Computed values

monoclinic HfSn₂Se₆ [C2/m] was studied in DFT-LDA (remark: doubtful: it includes the strain energy of another functional's geometry), where its formation energy from the elements equals -0.6 eV/atom.
Within GGA-PBE, the (100) surface of Ga2Al3As5 [I-4m2] (4.1 Å film) is found to have a CBM depth below vacuum of 3.7 eV.
Within GGA-PBEsol, V(Pd)[0] in beta-MgPd₃ [Pm-3m] (32-atom simulation cell, Pd-rich chemical potentials) is found to have a defect formation energy of 1.5 eV.
Within optB88-vdW, a monoclinic ordered Hf₀.₅Ti₀.₅O₂(010) slab [P2₁/m] (7.7 Å slab) is found to have a calculated band-gap energy of 3.8 eV. In experiments on Hf0.5Ti0.5O2 (orthorhombic, Pbcn), the optical gap is 3.42 eV (film, as deposited, indirect allowed transition, XPS Hf:Ti 0.48:0.52, optical absorption).
Within PET-OMAD-S+D3(BJ) (machine-learned potential), HfO2 [Pca21] is found to have a cell volume per atom of 11 A^3/atom. In experiments on HfO2 (P21/c), the volume is 11.53 Å³/atom (diffraction).
Within GGA-PBEsol, a hexagonal Au₂AlSn(11-20) slab [P-6m2] (4.1 Å slab) is found to have an avg. NN distance rNN of 2.594 Å, a separation of the film's two opposite outermost atomic planes of 3.666 Å and a shortest interatomic distance of 2.497 Å.
tetragonal calcium chromite [I4₁/amd] was studied in GGA-PBEsol, where its highest spin magnetic moment among all atomic sites equals 2.842 μB. As measured, CaCr2O4 (Pnma) has an ordered moment of 2.88 μB (for Cr, 1.5 K, neutron powder diffraction).
Within GGA-PBE, an α-titanium(10-10) slab (7.6 Å slab) is found to have a mean density of states in a window of roughly ±0.2 eV centred on EF of 1.772 states/eV per atom.
An atomically thin sheet of TaMoSe₄ was studied in revPBE (remark: doubtful), where its mean density of states in a window of roughly ±0.4 eV centred on EF equals 0.507 states/eV per atom.
monoclinic IrPtSi₂ [P2₁/m] was studied in MACE-MPA-0 (machine-learned potential), where its cell volume per atom equals 15 A^3/atom.
Within GGA-PBEsol, a (111)-oriented slab of Ni₃Pd (about 8 Å thick, with copper in place of the outermost nickel) is found to have a mean density of states in a window of roughly ±0.2 eV centred on EF of 1.271 states/eV per atom, a DOS spin polarization near EF of -70.40 % and a highest spin magnetic moment among all atomic sites of 0.645 μB.
V(Al)[0] in zinc-blende aluminium arsenide [F-43m] (32-atom simulation cell, Al-rich chemical potentials) was studied in MACE-MPA-0 (machine-learned potential), where its defect formation energy equals 3.3 eV.
Within GGA-PBE, Hᵢ[0] in monoclinic Mg₄HfTiO₈ [C2/m] (28 atoms/cell) (remark: doubtful) is found to have a M_tot per cell of 1.001 μB and a highest spin magnetic moment among all atomic sites of 0.445 μB.
Within GGA-PBE, a (001)-oriented slab of CuAsS (~11 Å thick) is found to have a calculated band-gap energy of 0.0 eV.
Within r2SCANh, trigonal K₂Sb₂Al₂O₇ [P-3m1] is found to have a calculated largest gap near EF of 4.517 eV and a calculated HOMO-LUMO energy gap ΔEHL of 4.517 eV.
Within GGA-PBEsol, hcp Ni [P63/mmc] is found to have a cell parameter a of 2.444 Å, a c lattice constant of 4.019 Å, a D_calc of 9.374 g/cm³, an avg. NN distance rNN of 2.444 Å and a shortest interatomic distance of 2.444 Å. As measured, it has a = 2.5, c = 4.09 Å (hexagonal, condensed from nickel vapour). As measured, Ni (Fm-3m) has a density of 8890 kg/m³ (298 K, 99.6% pure).
Within vdW-DF-cx, As(Se) (next to 3 Nb) in trigonal VNbSe₂S₂ [P3m1] (1 of 8 replaced) (remark: doubtful) is found to have a M_tot per cell of 2.995 μB.
Within HSEsol, monoclinic ZnInGaTe₄ [C2] (remark: doubtful: it includes the strain energy of another functional's geometry) is found to have a formation energy referenced to the I-4 phases of ZnIn₂Te₄ and ZnGa₂Te₄ of 4.696 meV per atom.
Within HSE06@PBE, a zinc-blende Si₀.₅Sn₀.₅(110) slab (H-terminated 10.7 Å slab) is found to have a calculated Eg^dir of 1.687 eV.
orthorhombic TiGeSi [Imm2] was studied in GGA-PBE, where its cell parameter a equals 3.044 Å, its cell length b equals 3.494 Å, its c lattice constant equals 8.618 Å, its D_calc equals 5.384 g/cm³, its avg. NN distance rNN equals 2.708 Å and its shortest interatomic distance equals 2.691 Å.
a monoclinic Hf₅ZrN₆(100) slab [C2/m] (13.5 Å slab) was studied in r²SCAN, where its workfunction equals 2.2 eV.
Within GGA-PBEsol, an orthorhombic Pd₂InAs(100) slab [Pmn2₁] (3.5 Å slab) is found to have a calculated band-gap energy of 0.0 eV.
Within r²SCAN, the (11-20) surface of CrNbC2 [P-6m2] (5.8 Å film) (remark: doubtful) is found to have a mean density of states in a window of roughly ±0.2 eV centred on EF of 0.843 states/eV per atom.
Within r²SCAN, griceite (lithium fluoride) is found to have a cell parameter a of 3.990 Å. Experimentally, LiF (Fm-3m) has a = 4.026 Å (cubic, 298 K, asymmetric X-ray film method).